According to optB88-vdW, ordered Hf<sub>0.5</sub>Zr<sub>0.5</sub>Mo<sub>2</sub> (F-43m) (remark: doubtful: it includes the strain energy of another functional's geometry) has a ΔH<sub>f</sub> of -0.2 eV per atom.

At the optB86b-vdW level, TaTi<sub>2</sub>NbO<sub>8</sub> (Pmmm) shows a magnetization M of 0.1 μ_B/atom.

At the r2SCAN+D4 level, bismuth telluroiodide (P6<sub>3</sub>mc) shows an effective mass of electrons of 0.35 m0.

At the PBEsol level, Zn<sub>Pt</sub> in orthorhombic platinum silicide (12.5% Zn doping) shows an electronic density of states near the Fermi level (within about 0.4 eV) of 0.284 states/eV per atom.

At the PBEsol level, the (110) surface of CsCl-type LiHg (Pm-3m) (4.6 Å slab) shows a γ<sub>surf</sub> of 0.6 J m-2.

At the r2SCAN+D4 level, a neutral Ga vacancy (site 4 of 5) in InGa5As2Sb4 (P3m1) (36-atom cell, from the pure elements) (remark: doubtful: it includes the strain energy of another functional's geometry) shows an E<sub>form</sub> of 2.5 eV.

At the PBEsol level, the (010) surface of alpha-vanadium(V) oxide (5.8 Å slab) shows a γ<sub>surf</sub> of 0.7 J m-2.

According to PBEsol, the (110) surface of PtNi<sub>3</sub> (P4/mmm) (3.7 Å slab) has an E<sub>vac</sub> − E<sub>F</sub> of 5.4 eV.

According to PET-OMAD-S (machine-learned potential), MoSi2-type Ti2Pd (I4/mmm) has a ΔH<sub>f</sub> of -0.5 eV per atom.

According to r²SCAN, the (010) surface of Sc<sub>2</sub>Nb<sub>2</sub>AuAg (Cm) (7.6 Å slab) has an electronic density of states near the Fermi level (within about 0.2 eV) of 0.758 states/eV per atom.

According to MACE-MPA-0 (machine-learned potential), the (11-20) surface of ordered Mg<sub>0.5</sub>Zn<sub>0.5</sub>Se (R3m) (6.1 Å slab) has a γ<sub>surf</sub> of 0.4 J m-2.

At the PBEsol level, the (100) surface of ordered W<sub>0.5</sub>Mo<sub>0.5</sub>Si<sub>2</sub> (C2/m) (12.2 Å slab) shows an E<sub>vac</sub> − E<sub>F</sub> of 4.5 eV.

According to PBE, neutral V<sub>Se</sub> (site 2 of 2) in ordered NbS<sub>1.5</sub>Se<sub>0.5</sub> (P3m1) (36-atom supercell, elemental reference states) (remark: doubtful: it includes the strain energy of another functional's geometry) has an E<sub>form</sub> of 1.8 eV.

At the r2SCAN+D3(BJ)-ATM level, Ag<sub>Ti</sub> in TiSi<sub>2</sub>O<sub>6</sub> (C2) (1 out of 4) (remark: doubtful: it includes the strain energy of another functional's geometry) shows a substitutional energy of 13.3 eV.

At the rigid-ion Morse (force field) level, MnCoSn2O6 (R3) (remark: not the ground state) shows a volume of 12 A^3/atom.

At the PBEsol+D3 level, neutral P<sub>In</sub> in ordered In<sub>0.5</sub>Ga<sub>0.5</sub>P (P3m1) (36-atom supercell, elemental reference states) (remark: doubtful: it includes the strain energy of another functional's geometry) shows an E<sub>form</sub> of 1.7 eV.

At the PBE+D3(BJ) level, an isolated sheet of NbMoSe<sub>4</sub> (Pmmn) (2-layer slab) shows an electronic density of states near the Fermi level (within about 0.2 eV) of 0.636 states/eV per atom.

According to r²SCAN, neutral Na<sub>i</sub> in orthorhombic NaH<sub>2</sub>N (supercell size: 32 atoms) has a greatest distance moved by any host atom of 1.109 Å.

At the PET-OMat-S+D3(BJ) (machine-learned potential) level, ordered Ga<sub>0.5</sub>Al<sub>0.5</sub>N (P3m1) shows a ΔH<sub>f</sub> of -1.1 eV per atom.

At the MACE-MPA-0 (machine-learned potential) level, Cd<sub>2</sub>HfZrO<sub>6</sub> (R3) shows a ΔH<sub>f</sub> of -2.6 eV per atom.

At the PBEsol level, rutile-type chromium dioxide shows an electronic density of states near the Fermi level (within about 0.4 eV) of 0.330 states/eV per atom, a spin polarization around the Fermi energy of 96.67 % and a maximum local spin moment of 1.717 μ_B.

According to PET-OMAD-S (machine-learned potential), neutral V<sub>C</sub> (next to 2 Hf and 4 Ti) in Hf<sub>2</sub>TiC<sub>3</sub> (I4/mmm) (30-atom supercell, elemental reference states) has an E<sub>form</sub> of 0.7 eV.

According to PBE, the (110) surface of CsCl-type ruthenium aluminide (4.2 Å slab) has an electronic density of states near the Fermi level (within about 0.2 eV) of 1.491 states/eV per atom.

According to SevenNet-0 (machine-learned potential), the (010) surface of gallium tantalate (Pmc2<sub>1</sub>) (15.0 Å slab) has a γ<sub>surf</sub> of 0.3 J m-2.

According to PBEsol, NiRu<sub>3</sub>Si<sub>8</sub> (Pm-3m) has a bulk elastic modulus of 176 GPa.

According to MACE-MPA-0 (machine-learned potential), ordered W<sub>0.5</sub>Mo<sub>0.5</sub>Pt (Pmm2) has a bulk elastic modulus of 311 GPa.

According to PBE, the (10-10) surface of 2H-SiC (P63mc) (10.7 Å film, hydrogen-capped) has a calculated energy band gap of 2.8 eV. Experimentally, bulk SiC (2H, P63mc) has a band gap of 3.2 eV.

According to PBEsol, K<sub>Ba</sub> (9-fold site) in Ba<sub>4</sub>Ti<sub>2</sub>PtO<sub>10</sub> (Cmce) (1 out of 8) has a calculated largest eigenvalue gap in the neighborhood of the Fermi level of 2.091 eV and a calculated energy separation between the highest filled and lowest empty states of 0.000 eV.

At the PBEsol level, NaLi<sub>3</sub>AgCl<sub>3</sub>Br<sub>2</sub> (Imm2) shows a ΔH<sub>f</sub> of -1.5 eV per atom.

According to HSE06, neutral V<sub>Cr</sub> in rhombohedral chromium tribromide (supercell size: 32 atoms) has a calculated largest eigenvalue gap in the neighborhood of the Fermi level of 2.130 eV, a calculated energy separation between the highest filled and lowest empty states of 0.598 eV, a net spin magnetisation per cell of 18 μ_B and a maximum local spin moment of 3.072 μ_B. Measurements on undoped CrBr3 (R-3) find an optical gap of 1.48 eV (1.6 K, photoluminescence).

At the PBEsol level, the (010) surface of Ba<sub>2</sub>CuO<sub>3</sub> (Immm) (8.2 Å slab) shows a γ<sub>surf</sub> of 0.7 J m-2.

At the PET-MAD-S 1.6 (machine-learned potential) level, neutral Li<sub>i</sub> in 9R lithium metal (R-3m) (48-atom supercell, elemental reference states) shows an E<sub>form</sub> of 0.7 eV.